Simulation summary

| Compound | Space group | Case | experiment | Functional | Remark | Magnetic moment [Bohr magnetons per atom] |
|---|---|---|---|---|---|---|
| Fe$_3$Sn$_2$ | R$\bar{3}$m | +3% [0001] uniaxial strain, lateral dimensions fixed | Fe3Sn2 (R-3m): net moment 1.26 μB/atom (roughly, at 5 K, by magnetometry, on a single crystal) | r2SCAN | - | 1.4 |
| KMoOsO$_6$ | P312 | - | - | r2SCAN | doubtful: two programs disagree under PBEsol | 0.3 |
| MnGaAl | P4$_2$/mmc | - | - | LAK | - | 0.7 |
| Ta2Mn2FeAl | Cmcm | - | - | PBEsol | - | 0.5 |
| MnCoNi$_2$ | Pmmm | - | - | PBEsol | - | 0.0 |
| BaCoSe$_2$O$_8$ | R$\bar{3}$ | magnetic ordering: UUD | - | B1WC | - | 0.1 |
| CrIr$_7$ | Fm$\bar{3}$m | (111) biaxial strain, ε$_∥$ = +3%, ε$_⊥$ = 0 | - | r2SCAN | - | 0.3 |
| TbPtBi | F-43m | - | - | r2SCAN | - | 2.0 |
| Mn$_2$Fe$_2$PtNi$_3$ | C2/m | - | - | WC | - | 0.0 |
| Hf$_2$Ir$_2$Co$_2$InGa | P$\bar{4}$m2 | - | - | r2SCAN | - | 0.3 |
| CoIrAl | F-43m | spins up-up-down | - | r2SCAN | - | 0.3 |
| RbMnCl$_3$ (rubidium manganese trichloride) | Pm$\bar{3}$m | - | - | r2SCAN | - | 0.0 |
| Ni3Au4 | I4/mmm | +2.4% uniaxial strain along [100] | - | PBEsol | - | 0.1 |
| CoBi$_2$CrO$_6$ | P$\bar{1}$ | - | - | r2SCAN | - | 0.4 |
| Fe$_4$Ir | I4/m | under biaxial strain of +1.2% in the (100) plane | - | PBEsol | - | 2.1 |
| Fe$_3$PtNi$_4$ | C2/m | under biaxial strain of -1.5% in the (010) plane | - | TM | - | 1.4 |
| Nb$_2$MnFeIr$_2$Al$_2$ | P$\bar{4}$m2 | (001) biaxial strain, ε$_∥$ = +1.5%, ε$_⊥$ = 0 | - | HSE06 | - | 0.2 |
| MgMnMo$_2$O$_8$ | P2 | (010) biaxial strain, ε$_∥$ = +1%, ε$_⊥$ = 0 | - | PBEsol+U | - | 0.4 |
| CrCoF$_6$ | R$\bar{3}$ | - | - | vdW-DF-cx | - | 0.1 |
| NiCoAl$_4$ | P3m1 | - | - | MS-B86bl | - | 0.1 |
| Fe$_2$Sb$_3$ | R$\bar{3}$c | under biaxial strain of +1.5% in the (0001) plane | - | PBEsol | - | 0.2 |
| Ti4NbCo5 | P4/mmm | -1.6% biaxial strain in the (100) plane | - | r2SCAN | doubtful | 0.5 |
| Ga₉Mn₃Y | C2/m, monoclinic | uniaxially strained by +1.5% along [001] | - | HSE06 | - | 0.7 |
| UPt$_2$Sn | P6$_3$/mmc | (0001) biaxial strain, ε$_∥$ = +2.4%, ε$_⊥$ = 0 | - | PBEsol | - | 0.4 |
| Mn$_3$FeRu$_{12}$ | Im$\bar{3}$m | - | - | PBEsol | doubtful | 0.3 |
| MnSeSN3Cl2 | P-1 | - | - | HSE06 | - | 0.2 |
| UAg2Si2 | I4/mmm | - | - | PBEsol | - | 0.5 |
| Mg$_2$Co$_2$CuO$_5$ | Amm2 | - | - | r2SCAN | - | 0.5 |
| Re$_7$Fe | Fm$\bar{3}$m | using the Mn$_7$Fe cell parameters | - | WC | - | 0.0 |
| FeSb2O6 | P-31m | P-31m order with 67% unlike pairs | - | r2SCAN | - | 0.4 |
| MoAu$_3$Te$_4$ | P$\bar{4}$3m | - | - | LDA | - | 0.1 |
| Al$_4$MnCu | P4/mmm | using the Ti$_4$MnCu cell parameters | - | SCAN+rVV10 | - | 0.5 |